Calculated properties

PdAu$_3$N [Pm$\bar{3}$m, No. 221] | HSE06 (remark: without LO-TO splitting) | ω$_{max}$(Γ) 517 1/cm
8H-SiC [P63mc], +1.5% uniaxial strain along [1-100] | GFN1-xTB (tight binding) | strain energy per atom 2.749 meV/atom | applied uniaxial stress (σ > 0 for tension) 5.200 GPa
LuRhH$_6$ [R$\bar{3}$m, No. 166] | PBEsol | E$_{form}$ -0.41 eV atom⁻¹
MgPtPdSn [Pmmm, No. 47] | LDA | E$_{form}$ -0.67 eV atom⁻¹
LaAuGaAl2 [Imm2] | r2SCAN | λ$_e$-ph 0.272 | electronic MFP λ$_e$ (T = 300 K) 13.71 nm
InGa$_2$NAs$_2$ [Cm, No. 8] | PET-OMAD-S (machine-learned potential) (remark: without LO-TO splitting) | ω$_{max}$(Γ) 549 1/cm
B2PAs [I-42d] | PBEsol | calculated E$_g$ (direct) 1.259 eV
LaZnPO [R$\bar{3}$m, No. 166] | r²SCAN+D3(BJ) | V/N 18.2 A^3/atom
VCr$_3$B$_2$ [Fmm2, No. 42], -0.8% uniaxial strain along [001] | PBEsol | lowest optical-branch frequency at the BZ center (negative for an imaginary mode) -149.8 1/cm
SO2 [P1], at 0.5 GPa | HSE06+D3 | lowest optical-branch frequency at the BZ center (negative for an imaginary mode) 40.51 1/cm
BN [F$\bar{4}$3m, No. 216], +1.2% uniaxial strain along [001] | TM | V/N 5.9 A^3/atom [observed: unstrained BN (F-43m): volume = 5.91 Å³/atom (diffraction)]
TiW$_6$ [R$\bar{3}$m, No. 166] | HSE06 | bulk modulus K 293 GPa